DFT results

* Al3Ta2C4 (P6_3/mmc), uniaxial strain ∥ [1-100]: +1%: r2SCAN N(E) within ~0.4 eV of E_F 0.131 states/eV per atom, E_strain 1.315 meV atom⁻¹, uniaxial stress (+ tensile, − compressive) 3.688 GPa
* Fe3Cu9Gd2Sb7 (P-6): PBE+U formation energy from the elements -0.1 eV/atom
* Si4GeC3 (P-43m): PBE a 4.685 angstrom, density ρ 3.569 g/cm3, average nearest-neighbour interatomic distance 2.004 angstrom, shortest C–neighbor distance in the first coordination shell 1.974 angstrom, distance from C to its farthest first-shell neighbor 1.974 angstrom
* W4S3Te5 (Pm): rev-vdW-DF2 formation energy from the elements -0.3 eV/atom
* antifluorite dilithium selenide, (110) plane strained biaxially by +0.5%: PBEsol E_strain 0.203 meV atom⁻¹, average in-plane normal stress (+ tensile, − compressive) 0.398 GPa
* PVSe2Te2 (P2/m): PBE+D3(BJ) volume 22 Å³/atom
* β-trisilicon tetranitride, (10-10) plane strained biaxially by -2%: PBE volume 10 Å³/atom [experiment: unstrained Si3N4 (P63/m): volume = 10.42 Å³/atom (diffraction)]
* CoRuSi2 (P2_1): WC magnetic moment 0.1 Bohr magnetons per atom